Computed values

Within DFT-PBEsol, an Y atom occupying an In lattice site (YIn) in cubic indium mononitride (1 in every 16 substituted) is found to have a lattice constant a of 5.002 Å, a mean distance from the doped site to its 4 nearest neighbours of 2.227 Å and a change in volume per atom of 0.905 %. Experimentally, ErMn2Si2 (I4/mmm) has a = 3.896, c = 10.415 Å. tetragonal ErMn2Si2 (I4/mmm) was studied in DFT-PBEsol, where its lattice constant a equals 3.833 Å, its lattice constant c equals 10.20 Å, its density equals 7.387 g/cm³, its mean distance to the nearest neighbour equals 2.462 Å and its shortest distance between two atoms equals 2.334 Å. Within DFT (r2SCAN), a Si atom occupying a Sn lattice site (SiSn) in rhombohedral Fe2O6SnTl (R3) (1 in every 4 substituted) is found to have a lattice constant a of 5.304 Å, a lattice constant c of 14.23 Å, a mean distance from the doped site to its 6 nearest neighbours of 1.825 Å and a change in volume per atom of -1.824 %. Within DFT (r2SCAN), tetragonal AsIn4PSb2 (I-42m) is found to have a lattice constant a of 6.278 Å and a lattice constant c of 12.59 Å. A (11-20) film of CuO2Sc (thickness ≈ 10 Å) was studied in DFT-PBEsol, where its lattice constant a equals 5.546 Å, its lattice constant b equals 5.939 Å, its mean distance to the nearest neighbour equals 1.863 Å and its height between the outermost atoms equals 7.900 Å. Within hybrid DFT (HSE06), InAl3P2Sb2 (R3m) is found to have a lattice constant a of 4.192 Å, a lattice constant c of 41.03 Å, a density of 3.999 g/cm³, a mean distance to the nearest neighbour of 2.483 Å and a shortest distance between two atoms of 2.359 Å. Within hybrid DFT (HSE06), a Se atom occupying a Ge lattice site (SeGe) in chalcopyrite magnesium germanium diphosphide (12.5% Se doping) is found to have a lattice constant a of 5.771 Å, a lattice constant c of 10.74 Å, a mean distance from the doped site to its 4 nearest neighbours of 2.504 Å and a change in volume per atom of 1.483 %. Ti4BiN2S (P-6m2) was studied in DFT (r2SCAN), where its lattice constant a equals 3.248 Å and its lattice constant c equals 12.04 Å.